Simulation summary

Al₂NiRh (P4/mmm) was studied in GGA-PBEsol, where its atomic volume equals 12.6 Å^3/atom.
Within GGA-PBEsol, ordered Hf₂.₅Zr₀.₅N₄ (I-4) is found to have an atomic volume of 15.2 Å^3/atom.
hexagonal GaTe (P63/mmc) was studied in PBEsol+D3, where its atomic volume equals 29.0 Å^3/atom. Measurements on GaTe (C2/m) find a volume of 29.94 Å³/atom (diffraction).
Within rVV10, B2 InY (Pm-3m) is found to have an atomic volume of 26.8 Å^3/atom. Experiment gives InY (Pm-3m) a volume of 27.65 Å³/atom (diffraction).
Within PET-OMat-S+D3(BJ) (machine-learned potential), ordered CsGaTe₀.₅S₁.₅ (P1) is found to have an atomic volume of 33.2 Å^3/atom.
Within rev-vdW-DF2, NbWSe4 (Cm) is found to have an atomic volume of 21.0 Å^3/atom.
Within GGA-PBEsol, ordered Sn₀.₅Si₀.₅C (Cm) is found to have an atomic volume of 12.8 Å^3/atom.
Within r²SCAN, NiPdGe₂ (Pmn2₁) is found to have an atomic volume of 14.8 Å^3/atom.